DFT results

According to HSE06, Sc5RhPd4 (P4/mmm) ((100) plane strained biaxially by +2%) has a theoretical band gap of 0.0 eV.
According to HSE06, SrCo2O3 (Cmmm) (+2.25% shear strain between [001] and [010]) (remark: doubtful) has a theoretical band gap of 1.9 eV.
According to HSE06, barium dititanate (Pnma) ((100)-plane biaxial strain: +1.5%, cell clamped out of plane) has a theoretical band gap of 4.5 eV. Experimentally, unstrained BaTi2O5 (C2) has a band gap of 3.4 eV (single crystal, optical absorption edge).
At the rSCAN level, RuIrO4 (Cmmm) (+3% uniaxial strain along [010], other dimensions held) shows a theoretical band gap of 0.0 eV.
According to evGW0@r2SCAN, guanajuatite (bismuth selenide) has a theoretical band gap of 1.5 eV. Measurements on Bi2Se3 (tetradymite type, R-3m) find a band gap of 0.28 eV.
According to r2SCAN+SOC, V3In (P4/mmm) has a theoretical band gap of 0.0 eV. In the lab, V3In (phase not stated) shows a band gap of 0 eV (a metal, no gap).
According to LDA, SnSbSe2 (P21/m) has a theoretical band gap of 0.0 eV.
At the HSE06 level, β-quartz GeO2 (P6222) shows a theoretical band gap of 5.3 eV. When GeO2 (amorphous) is measured, the optical gap is 5.6 eV (absorption edge, fused glass).
According to TM, HfZr2NbTe8 (P2/m) has a theoretical band gap of 0.0 eV.
According to B1WC, Cd2Hg3S2Se3 (Cm) has a theoretical band gap of 0.5 eV.
According to HSE06+D3, Zr2TiPtS8 (P2/m) (+1.2% uniaxial strain along [010]) has a theoretical band gap of 1.3 eV.
At the PBEsol+U+SOC level, Na2ScTiS4 (P2/m) (remark: doubtful: the run may have ended in a false, metastable or unconverged electronic or spin state) shows a theoretical band gap of 0.0 eV.
At the M05-2X level, Hg2Pb2SSe3 (P3m1) shows a theoretical band gap of 3.2 eV.
According to HSE06, Cs2Hg2Te3 (C2/m) (+1.5% shear, axes [100] and [010]) has a theoretical band gap of 0.9 eV.
At the r2SCAN+rVV10 level, Ge2Si3C7 (Amm2) shows a theoretical band gap of 0.0 eV.
At the HSE12s level, epsilon-indium monoselenide (P-6m2) shows a theoretical band gap of 1.3 eV. In experiments on InSe (P-6m2), the band gap is 1.31 eV (4 K, near-band-edge photoluminescence peak).
According to PBEsol, L12 VPd3 ((001) plane strained biaxially by -1%) has a theoretical band gap of 0.0 eV.
According to HSE06, NbO2 (Pbca) has a theoretical band gap of 0.0 eV. In experiments on NbO2 (I41/a), the band gap is 0.88 eV.
At the GW (G0W0@PBE) level, high quartz (silica) (+1.2% [0001] uniaxial strain) shows a theoretical band gap of 8.7 eV. In the lab, unstrained SiO2 (quartz, P3121) shows a band gap of 9.0 eV (approximate).
According to HISS, C10H6As4Te4 (Fmmm) has a theoretical band gap of 1.0 eV.
At the TASK level, Mg2CdZnS4 (Cm) (pressure: 6 GPa) shows a theoretical band gap of 4.0 eV.
According to HSE06, MgSc2ZrO6 (R3) has a theoretical band gap of 6.2 eV.
At the PBEsol level, Mn2Co2Al7 (C2/m) ((001) plane strained biaxially by +1%) shows a theoretical band gap of 0.0 eV.
According to r2SCAN, MnPd8 (I4/mmm) ((110) plane strained biaxially by -0.5%) has a theoretical band gap of 0.0 eV.